Calculated properties

Hf2FeSi in Cmcm by r²SCAN => total magnetic moment per atom 0.2 μ_B/atom
Mn2S4Ti in Cm, -1.6% biaxial strain in the (001) plane by WC => total magnetic moment per atom 1.2 μ_B/atom
α-Fe2O3 in R-3c by LDA => total magnetic moment per atom 1.4 μ_B/atom [experiment: saturation moment per atom 0.002 μB (α (hematite), in a saturating field, along perpendicular to [111], weak ferromagnetic moment of canted antiferromagnet)]
Co4Ir3 in Immm, at 9 GPa by PBEsol+SOC => total magnetic moment per atom 0.5 μ_B/atom
Fe2P2O7 (iron(II) diphosphate) in C2/m, -0.5% uniaxial strain along [010] by TPSS => total magnetic moment per atom 0.7 μ_B/atom
Co4Ga in I4/m, -3.6% biaxial strain in the (001) plane, other dimensions held by HSE06 => total magnetic moment per atom 1.3 μ_B/atom
AlCuMnPt in F-43m, spins parallel by r²SCAN => total magnetic moment per atom 1.0 μ_B/atom
CeInNi2 in Fm-3m, on the lattice of CeAu2In by GGA-PBEsol => total magnetic moment per atom 0.0 μ_B/atom
Co6Ge4Pd in P3m1 by MVS => total magnetic moment per atom 0.6 μ_B/atom
spinel CoNi2O4 in Fd-3m by GGA-PBEsol (remark: doubtful) => total magnetic moment per atom 0.1 μ_B/atom
Co4Nb2Pt3 in P-3m1 by r²SCAN => total magnetic moment per atom 0.8 μ_B/atom
Co4CuFePt6 in Pmm2 by r²SCAN => total magnetic moment per atom 1.1 μ_B/atom
Co2Fe3NiPt6 in Amm2 by OFR2 => total magnetic moment per atom 1.3 μ_B/atom
IrIn2BiO8 in Cmmm, +1.6% biaxial strain in the (001) plane, other dimensions held by HSE06 => total magnetic moment per atom 0.2 μ_B/atom
Cu2FePd in I-4m2, spins parallel by r²SCAN => total magnetic moment per atom 0.9 μ_B/atom
CoFe4MnNi2Pt4 in P4mm by GGA-PBEsol => total magnetic moment per atom 1.6 μ_B/atom
MnO in Cm, at 2 GPa by N12 => total magnetic moment per atom 0.0 μ_B/atom
Cl6MnTi in R-3, +2.25% shear strain between [11-20] and [0001] by DD-RSH-CAM => total magnetic moment per atom 0.6 μ_B/atom
Ba2MoO6W in Fm-3m by HSE06 => total magnetic moment per atom 0.2 μ_B/atom
CuFeO4Sr2 in C2/m, at 3 GPa by HSE06 => total magnetic moment per atom 0.0 μ_B/atom
cubic perovskite strontium ferrate(IV) in Pm-3m, +2% biaxial strain in the (111) plane by GGA-PBEsol => total magnetic moment per atom 0.7 μ_B/atom [experiment: unstrained SrFeO3 (Pm-3m): saturation moment per atom 0.7 μB (in a saturating field, 4 K, pulsed-field magnetization along [111])]
LaFeO3 (lanthanum iron oxide) in P4/mbm by LAK => total magnetic moment per atom 1.0 μ_B/atom [experiment: LaFeO3 (orthorhombic perovskite, Pnma): saturation moment per atom 0.0088 μB (single crystal, in a saturating field, weak ferromagnetic moment of canted antiferromagnet, bulk)]
Se4Te2V3 in P-6m2 by rev-vdW-DF2 => total magnetic moment per atom 0.3 μ_B/atom
GdO4Sb in P2/c by HSE12s => total magnetic moment per atom 1.2 μ_B/atom